Simulation summary

At the r²SCAN level, CaZn2WO6 (calcium zinc tungsten oxide) (space group No. 146) (remark: without LO-TO splitting) shows a highest phonon wavenumber at q = 0 (without LO–TO splitting) of 826 cm-1.

According to GGA-PBEsol, KRb3Pd2H4 (potassium rubidium palladium hydride) (space group No. 38) (uniaxially strained by -1.6% along [010]) (remark: without LO-TO splitting) has a highest phonon wavenumber at q = 0 (without LO–TO splitting) of 1698 cm-1.

According to GGA-PBEsol, Cd2ZnSe2Te (space group P3m1) (remark: without LO-TO splitting) has a highest phonon wavenumber at q = 0 (without LO–TO splitting) of 216 cm-1.

At the HSE level, Y2CoPdC (yttrium cobalt palladium carbide) (space group No. 123) (remark: without LO-TO splitting) shows a highest phonon wavenumber at q = 0 (without LO–TO splitting) of 809 cm-1.

At the GGA-PBEsol level, SnGaZn2Cu4La2 (space group No. 21) (remark: without LO-TO splitting) shows a highest phonon wavenumber at q = 0 (without LO–TO splitting) of 225 cm-1.

At the PET-OMat-S (machine-learned potential) level, Ni5GeSn (space group No. 123) (remark: without LO-TO splitting) shows a highest phonon wavenumber at q = 0 (without LO–TO splitting) of 277 cm-1.

According to PET-OMat-S (machine-learned potential), PdPtSi2 (space group Pmc21) (remark: without LO-TO splitting) has a highest phonon wavenumber at q = 0 (without LO–TO splitting) of 389 cm-1.

According to GGA-PBEsol, Mg2HgZnS4 (magnesium mercury zinc sulfide) (space group No. 156) (at 2 GPa) (remark: without LO-TO splitting) has a highest phonon wavenumber at q = 0 (without LO–TO splitting) of 393 cm-1.

Measurements on unstrained PbO2 (P42/mnm) find a highest zone-centre phonon of 653 cm⁻¹ (Raman). At the PET-OMat-S (machine-learned potential) level, PbO2 (space group C2/m) (+3% uniaxial strain along [010]) (remark: without LO-TO splitting) shows a highest phonon wavenumber at q = 0 (without LO–TO splitting) of 569 cm-1.

According to GGA-PBEsol, KLi2F3 (potassium lithium fluoride) (space group No. 71) (remark: without LO-TO splitting) has a highest phonon wavenumber at q = 0 (without LO–TO splitting) of 476 cm-1.

In the lab, HfSiO4 (I41/amd) shows a highest zone-centre phonon of 1022 cm⁻¹ (powder, Raman spectroscopy). According to r2SCAN+D3(BJ), HfSiO4 (hafnium(IV) silicate) (space group No. 141) (remark: without LO-TO splitting) has a highest phonon wavenumber at q = 0 (without LO–TO splitting) of 1035 cm-1.

At the r²SCAN level, kotulskite (palladium monotelluride) ((0001) biaxial strain, ε = +1%) (remark: without LO-TO splitting) shows a highest phonon wavenumber at q = 0 (without LO–TO splitting) of 174 cm-1.

According to PBEsol+SOC, Mg2BN2Br (space group No. 15) (remark: without LO-TO splitting) has a highest phonon wavenumber at q = 0 (without LO–TO splitting) of 1731 cm-1.

According to HSE, Mg3Pt2Au intermetallic (space group No. 123) ((110) biaxial strain, ε = -1.5%) (remark: without LO-TO splitting) has a highest phonon wavenumber at q = 0 (without LO–TO splitting) of 327 cm-1.

At the MACE-MPA-0 (machine-learned potential) level, HfZrCu4 intermetallic (space group No. 216) (remark: without LO-TO splitting) shows a highest phonon wavenumber at q = 0 (without LO–TO splitting) of 263 cm-1.

According to MACE-MPA-0 (machine-learned potential), Cd2Zn3Te5 (cadmium zinc telluride) (space group No. 119) (remark: without LO-TO splitting) has a highest phonon wavenumber at q = 0 (without LO–TO splitting) of 178 cm-1.